Calculated properties

| Crystal | Space group | Functional | Remark | Computed band-gap energy [eV] | observed |
|---|---|---|---|---|---|
| YAlTe | P-3m1 | r²SCAN+rVV10 | - | 0.00 | - |
| Ac1 As1 O4 | I4₁/a | HSE06 | - | 5.97 | - |
| ordered CuI₀.₅Br₀.₅ | P4̄m2 | rev-vdW-DF2 | - | 0.69 | - |
| Nb2 Se1 | P4/nmm | r2SCAN | - | 0.00 | - |
| K2Mn2SbP | P4mm | HSE06 | - | 1.47 | - |
| K1 O1 Tl1 | C2/m | G0W0 with spin-orbit coupling | - | 2.38 | - |
| ordered Cd₀.₅Zn₀.₅V₂O₆ | P1̄ | HSE06 | - | 3.72 | - |
| AsPO4 | P1 | HSE06 | - | 5.79 | - |
| F2 H2 O2 Si1 | P2₁/c | r²SCAN+rVV10 | - | 7.20 | - |
| SnWO3F2 | P1 | r2SCAN | - | 1.60 | - |
| cubic boron antimonide | - | GW (G0W0 from r²SCAN) | - | 1.31 | - |
| Mg3 O6 W1 | R3 | HSE06 | - | 4.85 | - |
| scheelite-type sodium perrhenate | - | HSE06 | - | 5.13 | - |
| H5 Li5 O2 | I4/mmm | r²SCAN+D4 | - | 2.72 | - |
| Cu1 Nd1 O1 Te1 | P4/nmm | HSE06 | 4f levels left out | 2.25 | band gap = 2.26 eV (293 K, optical absorption edge) |
| As1 Na1 S2 | P2₁/c | HSE06 | - | 1.91 | band gap = 2.23 eV |